Simulation summary

compound & symmetry & system & theory & remark & result & experiment \\
\hline
ZrGeO4 & I41/amd & - & optB88-vdW & - & theoretical Eg 3.77 eV & - \\
low-cristobalite gallium phosphate & - & - & r²SCAN & - & cell volume per atom 14.0 Å³/atom & volume 13.89 Å³/atom (diffraction) \\
GaAl4N5 & R3m, No. 160 & at 4 GPa & PET-OMat-S (machine-learned potential) & - & cell volume per atom 10.7 Å³/atom & - \\
FrBe2BO3F2 & R32 & +1% biaxial strain in the (0001) plane & PET-MAD-S 1.6+D3(BJ) (machine-learned potential) & - & elastic strain energy 1.792 meV/atom; average in-plane stress (tensile positive) 2.061 GPa & - \\
CaMg6Y & P4/mmm, No. 123 & - & PBEsol & - & formation enthalpy -0.05 eV per atom & - \\
scandium phosphate (ScPO4) & P2/c, No. 13 & - & HSE06 & - & theoretical minimum direct band gap 5.744 eV & - \\
HfV4Mo3 & P4/mmm, No. 123 & - & PBEsol & - & electronic density of states near the Fermi level (within about 0.2 eV) 1.224 states/eV per atom & - \\
In2NP & R3m, No. 160 & - & r²SCAN & - & electronic density of states near the Fermi level (within about 0.2 eV) 0.101 states/eV per atom & - \\
CaMgAsCl & R-3m, No. 166 & - & rVV10 & without LO-TO splitting & highest-frequency Γ mode without LO–TO splitting 280 cm⁻¹ & - \\
Ba5SrO2S4 & C2/m, No. 12 & - & SevenNet-0 (machine-learned potential) & - & isotropic shear modulus μ (Hill approximation) 18.23 GPa; Young's modulus E in the Hill approximation 48.24 GPa; maximum zone-centre phonon frequency ω_max of the modelled cell 278.2 cm⁻¹; energy relative to the composition-weighted average of Ba3OS2 and Sr3OS2 in their P-3m1 forms 2.437 meV/atom; Poisson's ratio from the Hill-averaged bulk and shear moduli 0.323; longitudinal sound speed in the polycrystalline material 3.916 km s⁻¹ & - \\
Rb2CdGeS4 & I-4, No. 82 & - & MACE-MPA-0 (machine-learned potential) & - & elastic constant C11 53.98 GPa; elastic constant C12 19.11 GPa; elastic constant C13 18.17 GPa; elastic constant C33 24.22 GPa; elastic constant C44 11.71 GPa & - \\
MgAl2Te4 & P-42m & on the lattice of MgGa2Te4 & DD-r2SCANH & - & theoretical Eg 2.77 eV & - \\
Po3Se2S4 & P1 & - & rVV10 & - & theoretical Eg 0.63 eV & - \\
La2Sc4InGa5 & I4/mmm, No. 139 & - & PET-OMat-S (machine-learned potential) & - & isotropic shear modulus μ (Hill approximation) 23.42 GPa; Young's modulus E in the Hill approximation 62.75 GPa; maximum zone-centre phonon frequency ω_max of the modelled cell 235.0 cm⁻¹; energy relative to the composition-weighted average of LaSc2In3 and LaSc2Ga3 in their P4/mmm forms 10.85 meV/atom; Poisson's ratio from the Hill-averaged bulk and shear moduli 0.340; longitudinal sound speed in the polycrystalline material 4.082 km s⁻¹ & - \\
RbCa2O6At & R-3, No. 148 & - & r²SCAN & doubtful & reciprocal of the direction-averaged inverse hole effective mass 4.595 m₀ & - \\
Zn4SSe3 & P3m1, No. 156 & at 3 GPa & HSE06 & without LO-TO splitting & highest-frequency Γ mode without LO–TO splitting 331 cm⁻¹ & - \\
beta-HfMo2O8 & C2/c & - & DD-r2SCANH+SOC & - & theoretical Eg 5.31 eV & - \\
TaNbV2O10 & Amm2, No. 38 & - & TASK & doubtful & me* 1.26 m₀ & - \\
BaCu2Se2 & P-3m1, No. 164 & - & HSE06 & without LO-TO splitting & highest-frequency Γ mode without LO–TO splitting 180 cm⁻¹ & - \\
BaHfN2 & P4/nmm, No. 129 & - & WC & - & theoretical Eg 1.19 eV & band gap 2.17 eV (polycrystal, optical absorption edge) \\
NbTa3Si2 & Fmm2, No. 42 & - & LDA & - & theoretical Eg 0.00 eV & - \\
K2SrMgBi2 & P-4m2, No. 115 & - & r²SCAN & without LO-TO splitting & highest-frequency Γ mode without LO–TO splitting 180 cm⁻¹ & - \\
SrVZnF6 & P312, No. 149 & - & HSE06 & without LO-TO splitting & highest-frequency Γ mode without LO–TO splitting 436 cm⁻¹ & - \\
SrPdCl4 & I4/mcm, No. 140 & - & PBEsol & - & me* 0.67 m₀ & - \\
BaNbNO2 & P4mm, No. 99 & - & PBEsol & - & cell volume per atom 14.2 Å³/atom & - \\
YBiV2O8 & I-4m2 & - & PBEsol & - & theoretical Eg 2.70 eV & Bi0.5Y0.5VO4 (alloy, I41/amd): band gap 2.7 eV (diffuse reflectance onset) \\
Ge11Si5 & P3m1, No. 156 & - & PBEsol & - & formation enthalpy 0.02 eV per atom & - \\
Ta2NbN3 & P-62c, No. 190 & - & LDA & - & cell volume per atom 11.1 Å³/atom & - \\
CaPdO3 & P6322, No. 182 & - & SG4 & doubtful & me* 2.16 m₀ & - \\
BaSr3Cu4Sb4 & C2/m, No. 12 & - & r2SCAN+SOC & doubtful: it includes the strain energy of another functional's geometry & formation enthalpy -0.83 eV per atom & - \\
MgCdSi2S6 & R3, No. 146 & - & r2SCAN+D3(BJ)-ATM & - & me* 0.52 m₀ & - \\
TlCdRhCl6 & P312, No. 149 & - & HISS+SOC & - & softest optical mode frequency at q = 0 (negative if unstable) 32.64 cm⁻¹ & - \\